DFT results

[MS2] orthorhombic NaOsO3 [No. 62]: spin magnetic moment of Os = 0.90 Bohr magnetons; vs experiment: ordered moment 1 μB (perovskite, for Os)
[SCAN] AuCu3-type YPd3: unit cell dimension a = 4.080 Å; vs experiment: a = 4.068 Å (diffraction)
[B3LYP] RhSb3 [Im-3]: elastic stiffness c33 = 172 GPa, elastic stiffness c44 = 51.1 GPa, elastic stiffness c66 = 51.1 GPa
[r²SCAN] ZrGeO4 [I41/a]: cohesion energy = 6.26 eV/atom